Computed values

formula  symmetry  system  functional  remark  result  expt.
chalcopyrite CuInSe2  I-42d  -  PET-OMat-S (machine-learned potential)  -  cell volume per atom 25.4 A^3/atom  volume = 24.30 Å³/atom (293 K, diffraction)
ZnHgSeTe  R3m, #160  -  LDA  -  cell volume per atom 27.2 A^3/atom  -
magnesium manganite (MgMn2O4)  I41/a, #88  -  LAK  not the ground state  net magnetic moment μ 1.14 μ_B/atom  MgMn2O4 (phase not stated): saturation moment per atom = 0.029 μB (4.2 K, approximate)
Zn3SSe2  I-4m2  -  PBE  -  computed direct band gap 1.355 eV  -
CuCo  P3m1, #156  -  PBE  -  net magnetic moment μ 0.80 μ_B/atom  -
ordered NiP0.5As0.5  C2/m, #12  +1.6% biaxial strain in the (100) plane  PBEsol  -  distance from Ni to its farthest first-shell neighbor 2.681 Å; strain along the (100) plane normal -1.316 %  -
ordered Si3.5Ge0.5C3  Cm, #8  -  GFN1-xTB (tight binding)  -  cell volume per atom 13.0 A^3/atom  -
hexagonal argentous oxide  P-3m1, #164  +2% uniaxial strain along [11-20]  PBE+D4  -  cell volume per atom 14.1 A^3/atom  unstrained Ag2O (Pn-3m): volume = 17.50 Å³/atom (diffraction)
AlGaIn2O6  P-6m2, #187  +1% uniaxial strain along [0001]  HSE06@PBE  -  computed VBM–CBM gap 3.17 eV  -
zirconium silicon telluride (ZrSiTe)  P4/nmm, #129  -  PET-OMat-S+D3(BJ) (machine-learned potential)  without LO-TO splitting  ω_max(Γ) 348 cm⁻¹  -
Hg2Sr  P6/mmm, #191  -  PBEsol  -  c33 34.06 GPa; c44 13.83 GPa; polycrystalline Poisson's ratio ν (Hill average) 0.312; longitudinal wave velocity of the polycrystalline aggregate 2.461 km s⁻¹; polycrystalline transverse sound velocity 1.287 km s⁻¹; Θ_D (elastic) 141.4 K  -
GaMo  Cmcm, #63  -  PET-MAD-S 1.6 (machine-learned potential)  -  cell volume per atom 14.9 A^3/atom  -
Ni2RuTiSi8  Cmmm, #65  at 8 GPa  PBEsol  -  unit-cell edge length a 6.876 Å; lattice constant b 12.94 Å; unit-cell edge length c 3.622 Å; theoretical density 5.060 g cm⁻³; nearest-neighbor distance averaged over all atoms 2.325 Å; shortest Ti–neighbor distance in the first coordination shell 2.518 Å  -
SnBaS2  R-3m, #166  on the lattice of PbSnS2  PET-OMat-S (machine-learned potential)  -  lowest zone-centre optic mode frequency (negative when imaginary) 63.82 cm⁻¹  -
gadolinium scandate (GdScO3)  P3m1, #156  -  MACE-MPA-0 (machine-learned potential)  without LO-TO splitting  ω_max(Γ) 532 cm⁻¹  GdScO3 (Pnma): highest zone-centre phonon = 669 cm⁻¹ (single crystal, polarized Raman scattering at room temperature)
PdCo6  P-3m1, #164  -  WC  -  electronic DOS in a window of about ±0.4 eV centered on the Fermi energy 0.937 states/eV per atom; electron spin polarization in an energy window around E_F -52.65 %; largest local spin magnetic moment μ_spin 1.724 Bohr magnetons  -